Computed values

r²SCAN+D3(BJ) predicts that CO$_{2}$ (Pnma, orthorhombic) (remark: doubtful: two programs disagree under rVV10) has a volume of 14.0 Å³/atom. As measured, CO2 (Pa-3) has a volume of 14.82 Å³/atom (150 K, diffraction).

PET-OMAD-S (machine-learned potential) gives TeZn (P6$_{3}$/mmc, hexagonal) (at 6 GPa) a volume of 24.9 Å³/atom. Measurements on TeZn (F-43m) at ambient pressure find a volume of 28.08 Å³/atom (diffraction).

DFT (PBEsol) gives Co$_{4}$FeMn$_{2}$Ni$_{5}$ (Pmm2, orthorhombic) a volume of 10.5 Å³/atom.

DFT (PBEsol) gives Cd3Hg2S3Te2 (I-4m2) (+2.4% uniaxial strain along [001]) a volume of 28.7 Å³/atom.

rev-vdW-DF2 predicts that Te$_{2}$Zr (R-3m, rhombohedral) has a volume of 30.4 Å³/atom.

PET-OMAD-S (machine-learned potential) predicts that Se$_{3}$Sn (P4/nmm, tetragonal) (remark: doubtful: it relaxed to a cell whose proportions differ from the given one's by over 8%) has a volume of 23.6 Å³/atom.

DFT (r2SCAN) gives As$_{3}$In$_{5}$S$_{3}$ (Pmm2, orthorhombic) (+1.2% biaxial strain in the (010) plane) a volume of 29.2 Å³/atom.

SG4 predicts that BaRb$_{2}$Se$_{4}$Si (I-42m, tetragonal) has a volume of 35.8 Å³/atom.

HISS gives CaTiH4 (R-3m) a volume of 9.2 Å³/atom.

SevenNet-0+D3(BJ) (machine-learned potential) gives Cd$_{3}$S$_{6}$Te$_{2}$Zn$_{5}$ (P3m1, trigonal) a volume of 23.6 Å³/atom.

SCAN predicts that S$_{2}$SeZn$_{3}$ (P6$_{3}$mc, hexagonal) (at 2 GPa) has a volume of 19.9 Å³/atom.

DFT (PBEsol) gives cubic antiperovskite Ba$_{3}$OSn (+1.5% biaxial strain in the (001) plane) a volume of 31.9 Å³/atom. Experimentally, unstrained Ba3OSn (Pm-3m) has a volume of 32.34 Å³/atom (diffraction).

DFT (PBEsol) predicts that AsGa$_{2}$Sb (R3m, rhombohedral) (-1% biaxial strain in the (10-10) plane) has a volume of 25.3 Å³/atom.

DFT (r2SCAN) gives GaIr$_{4}$Sc$_{5}$ (P4/mmm, tetragonal) a volume of 17.0 Å³/atom.

MACE-MPA-0 (machine-learned potential) predicts that TiCu3Al8 (C222) (at 12 GPa) has a volume of 14.4 Å³/atom.

PET-MAD-S 1.6 (machine-learned potential) predicts that NbS$_{4}$Ta$_{2}$ (Pm, monoclinic) has a volume of 19.2 Å³/atom.

DFT (PBEsol) gives C$_{3}$HfN$_{3}$Zr$_{5}$ (Cm, monoclinic) (-2.4% biaxial strain in the (001) plane) a volume of 11.8 Å³/atom.

DFT (PBEsol) predicts that GeInLi$_{2}$Sr (I4mm, tetragonal) has a volume of 23.3 Å³/atom.

DFT (r2SCAN) gives Ga6IrTeSe (P-62c) a volume of 20.2 Å³/atom.

r²SCAN+SOC predicts that AlLa$_{12}$Zn$_{3}$ (P4/mmm, tetragonal) has a volume of 30.5 Å³/atom.

DFT (PBEsol) predicts that Ba$_{2}$BiLi$_{2}$Sb (Imma, orthorhombic) (-2% biaxial strain in the (001) plane) has a volume of 30.0 Å³/atom.

DFT (r2SCAN) gives PbSe$_{3}$Zr (Pnma, orthorhombic) a volume of 28.0 Å³/atom.

DFT (PBEsol) gives AlB$_{5}$N$_{4}$P$_{2}$ (R3, rhombohedral) (-0.5% biaxial strain in the (0001) plane) a volume of 8.7 Å³/atom.

r²SCAN+D3(BJ) gives Ta$_{2}$Te$_{3}$ (C2/m, monoclinic) a volume of 26.3 Å³/atom. In the lab, Ta2Te3 (C2/m) shows a volume of 25.83 Å³/atom (diffraction).